Simulation summary

- MnN [I4/mmm, No. 139]: DFT (PBEsol) a 2.904 Å, unit-cell edge length c 4.048 Å, crystal density 6.707 g/cm³, mean nearest-neighbor separation 2.024 Å; vs observed: a = 2.994, c = 4.175 Å (synchrotron powder X-ray diffraction)
- MgCdZn4O6 [P3], -1.5% biaxial strain in the (0001) plane: evGW@r²SCAN calculated minimum direct energy gap 3.289 eV
- Pd6CuAuIn2 [P-1, No. 2], +1.6% biaxial strain in the (001) plane: r2SCAN meta-GGA DOS near E_F (about ±0.4 eV) 0.389 states/eV per atom, elastic strain energy 6.327 meV/atom, mean in-plane stress (negative in compression) 3.801 GPa
- Hf2ZrGeO8 [Cmmm]: r2SCAN meta-GGA V/N 11.7 Å^3/atom